Simulation summary

Compound & Space group & Case & Functional & Remark & Result & observed \\
\hline
Tl$_{3}$GaAlSb$_{5}$ & Imm2 & -1.6% (010) biaxial strain & DFT-r2SCAN & - & maximum first-shell bond length around gallium 2.703 Å; out-of-plane strain normal to (010) 1.194 % & - \\
RbLiCdSe$_{2}$ & I$\bar{4}$m2 & - & DFT-PBEsol & without LO-TO splitting & highest optical phonon frequency at Γ 314 cm-1 & - \\
Ca$_{2}$Ni$_{2}$O$_{5}$ & P4/mmm & +1.2% (110) biaxial strain & DFT (LDA) & - & average DOS within approximately ±0.2 eV of the Fermi level 0.744 states/eV per atom & - \\
AgAl$_{3}$Bi$_{2}$Se$_{2}$ & P$\bar{4}$m2 & - & DFT-HSE06 & - & calculated band-gap energy 0.38 eV & - \\
Mn$_{2}$CoIn & F$\bar{4}$3m & +1.2% (001) biaxial strain & DFT-PBEsol & doubtful & element-resolved orbital moment for the most magnetic element 0.015 μ_B; E(ε) − E(0) 1.740 meV per atom; average in-plane stress (tensile positive) 1.578 GPa & - \\
NaBaVF$_{6}$ & P312 & -0.5% (0001) biaxial strain & DFT-HSE06 & - & out-of-plane strain normal to (0001) 0.605 % & - \\
RuIrO$_{4}$ & Cmmm & +2% [010] uniaxial strain & optB88-vdW & - & cell volume per atom 10.9 A^3/atom & - \\
Mn$_{3}$Co$_{3}$Ni$_{2}$ & Immm & +2% (100) biaxial strain & PBEsol+DMFT & - & largest lasting magnetic moment of any d shell in the paramagnetic regime 3.207 μ_B; maximum equal-time d-shell moment 3.446 μ_B & - \\
AgFeS$_{2}$ (silver iron sulfide) & I$\bar{4}$ & - & AK13 & - & largest on-site spin moment 3.561 μ_B & - \\
ScGaTa$_{2}$O$_{8}$ & Cm & - & DFT-PBEsol & - & formation energy per atom -2.88 eV per atom & - \\
Mn$_{2}$CoGe & F$\bar{4}$3m & - & DFT-r2SCAN & doubtful: the run may have ended in a false, metastable or unconverged electronic or spin state & unit-cell edge length a 5.952 Å; crystallographic density D$_{x}$ 7.604 g/cm³; ⟨d$_{NN}$⟩ 2.577 Å; shortest Co–neighbor distance in the first coordination shell 2.577 Å; maximum first-shell bond length around cobalt 2.577 Å & a = 5.8 Å (polycrystal, powder XRD) \\
In₃TeSeS₂ & No. 1 & - & DFT-r2SCAN & - & average DOS within approximately ±0.4 eV of the Fermi level 0.206 states/eV per atom; energy relative to the P$\bar{1}$ ordering with 80% unlike pairs 1.680 meV per atom & - \\
CsMg4N2As & P4/mmm & - & DFT-PBEsol & without LO-TO splitting & highest optical phonon frequency at Γ 479 cm-1 & - \\
Hg$_{2}$Mg$_{4}$S$_{2}$Te$_{3}$Se & Cm & - & DFT-HSE06 & - & calculated band-gap energy 1.09 eV & - \\
Ruddlesden-Popper strontium orthostannate & I4/mmm & under an applied pressure of 3 GPa & DFT-r2SCAN & - & lowest photon energy hν with α ≥ 10 μm⁻¹ 5.141 eV; optical reflectance for 589 nm light 10.06 %; real refractive index (589 nm) 1.929; extinction coefficient at 589 nm 0.000; real refractive index (193 nm) 2.497; extinction coefficient at 193 nm 0.581 & - \\
Fe$_{6}$CSi$_{2}$ & P$\bar{6}$2m & FM state & r²SCAN+rVV10 & - & total magnetic moment per atom 1.41 μB/atom & - \\
Mg$_{2}$ZnHgSSe$_{3}$ & Pm & under an applied pressure of 1 GPa & optB88-vdW & - & calculated smallest valence-to-conduction band gap at the same k-point 1.100 eV & - \\
La4RhZn3 & Pmm2 & - & PET-MAD-S 1.6 (machine-learned potential) & doubtful: it relaxed to a cell whose proportions differ from the given one's by over 8% & polycrystalline shear modulus in the Voigt-Reuss-Hill approximation 9.36 GPa; Young's modulus (Voigt–Reuss–Hill average) 26.26 GPa; Poisson's ratio (Voigt–Reuss–Hill average) 0.403; isotropic aggregate V$_{P}$ 2.913 km s⁻¹; isotropic aggregate V$_{S}$ 1.173 km s⁻¹; Debye temperature Θ$_{D}$ from the average sound velocity 133.4 K & - \\
Nb2CrB6 & P6/mmm & - & MS-PBEl & doubtful: it includes the strain energy of another functional's geometry & formation energy per atom -0.57 eV per atom & - \\
RuCo2CuAl4 & R-3m & - & r²SCAN-L & - & calculated band-gap energy 0.00 eV & - \\
TaHf$_{7}$N$_{4}$ & P3m1 & +1.6% (0001) biaxial strain & DFT-PBEsol & - & average DOS within approximately ±0.4 eV of the Fermi level 0.594 states/eV per atom; E(ε) − E(0) 9.118 meV per atom; average in-plane stress (tensile positive) 6.049 GPa & - \\
K$_{3}$BSb$_{2}$ & C2/c & - & rSCAN & - & conduction-band effective mass 0.71 m_0 & - \\
Au$_{2}$Ag$_{6}$P & Immm & - & DFT-r2SCAN & - & average DOS within approximately ±0.2 eV of the Fermi level 0.291 states/eV per atom; polycrystalline shear modulus in the Voigt-Reuss-Hill approximation 23.45 GPa; Young's modulus (Voigt–Reuss–Hill average) 65.81 GPa; Poisson's ratio (Voigt–Reuss–Hill average) 0.403; isotropic aggregate V$_{P}$ 3.539 km s⁻¹; isotropic aggregate V$_{S}$ 1.428 km s⁻¹ & - \\
VWZr$_{2}$C$_{4}$ & R$\bar{3}$m & - & RPA@r²SCAN & - & formation energy per atom -0.59 eV per atom & - \\